First-principles data

Crystal; Space group; measured; Functional; Formation energy [eV per atom]
tetragonal Ga5 Ru1 U1; P4/mmm, tetragonal; -; r²SCAN; -0.4
hexagonal Ba1 K1 P1; P6₃/mmc, hexagonal; -; LAK; -0.9
W2O5Cl2; C2/c; -; r2SCAN+rVV10; -2.0
cubic B1 In1 Y3; Pm-3m, cubic; -; GGA-PBE; -0.3
rhombohedral Al1 Cu3 F12 K3; R-3m, rhombohedral; -; r²SCAN; -2.7
orthorhombic Br2 Cl4 Cr1 Mn2; Pnnm, orthorhombic; -; r2SCAN+U+rVV10; -1.4
monoclinic Cs1 Cu1 Se4; P2₁, monoclinic; -; r²SCAN; -0.5
monoclinic Ba1 Br6 Th1; C2/m, monoclinic; -; r2SCAN+rVV10; -2.1
orthorhombic Cs3 Se12 Y7; Pnnm, orthorhombic; -; r2SCAN+rVV10; -2.1
ThPa8Co6; R-3; -; r²SCAN; -0.1
triclinic Hf3 N2 O4 Sr1; P1, triclinic; -; r²SCAN; -3.0
orthorhombic Lu2 O4 Yb1; Cmcm, orthorhombic; -; r²SCAN; -3.6
tetragonal Fe3 Sb2 Ta1; P-4m2, tetragonal; -; r²SCAN; 0.1
monoclinic Nd3 Pt7 Sb4; C2/m, monoclinic; -; r²SCAN; -1.0
rhombohedral PbTiO₃ (lead titanate); R-3, rhombohedral; PbTiO3 (P4mm): formation enthalpy = -1194 kJ/mol (298 K, Kubaschewski's thermochemical tables); r2SCANh; -2.5
trigonal Ca1 Te4 Y2; P-3m1, trigonal; -; r2SCAN+rVV10; -1.7